DFT results

Crystal, Space group, System, Functional, Remark, Result, experiment
trigonal Zn3SeTe2, "P3m1, no. 156", -, Stillinger-Weber (force field), -, bulk elastic modulus 69 GPa, -
trigonal In3NP2, "P3m1, no. 156", -, PBEsol, -, ΔEf 0.01 eV per atom, -
orthorhombic AlB3P4, "Imm2, no. 44", -, HSE06@PBE, -, theoretical energy band gap 1.09 eV, -
Sc6GaN7, C2/m, -, PBE, doubtful: it includes the strain energy of another functional's geometry, ΔEf -1.84 eV per atom, -
orthorhombic GeS, Pnma, -, HSE06, -, theoretical energy band gap 1.68 eV, band gap 1.77 eV (298 K)
orthorhombic TiMo, "Cmmm, no. 65", -, MACE-MPA-0 (machine-learned potential), -, ΔEf -0.10 eV per atom, -
tetragonal TaNbN, "P4/nmm, no. 129", -2% (110) biaxial strain, PBEsol, -, density of states N(E) averaged over approximately EF ± 0.2 eV 0.500 states/eV per atom; strain energy per atom 18.39 meV per atom; half-trace of the in-plane stress tensor (compression negative) -12.07 GPa, -
rhombohedral AlGaO3, "R3c, no. 161", -2% (11-20) biaxial strain, PBE+D3, -, mean atomic volume 9.1 Å^3/atom, -
rhombohedral ordered InGa0.5Al0.5O3, "R3, no. 146", -, PBE, -, effective mass of electrons 0.23 m₀, -
tetragonal TiMn2Bi, "I4/mcm, no. 140", -, PBE, -, max. atomic spin moment ms 3.170 μB, -
natrite (disodium carbonate), -, -1.5% (001) biaxial strain, r²SCAN, doubtful, hole effective mass (harmonic mean over directions) 2.799 m₀, -
trigonal RuNi2Si6, "P-3m1, no. 164", using the RuMo2Si6 cell parameters, r²SCAN, -, density of states N(E) averaged over approximately EF ± 0.2 eV 0.582 states/eV per atom, -
rhombohedral BaTiO3, R3m, "+2% biaxial strain in the (0001) plane, other dimensions held", RPBE, -, theoretical energy band gap 2.51 eV, unstrained BaTiO3 (P4mm): band gap 3.2 eV
rhombohedral NiCoSi4, "R-3m, no. 166", P = 1.5 GPa, PBEsol, -, mean atomic volume 12.6 Å^3/atom, -
trigonal ordered Ge0.75Sn0.25, "P3m1, no. 156", -, PET-MAD-S 1.6 (machine-learned potential), -, ΔEf 0.06 eV per atom, -
SrPbZr2O6, Pmm2, at 7.5 GPa, PBEsol, -, theoretical Eg^dir 3.395 eV, -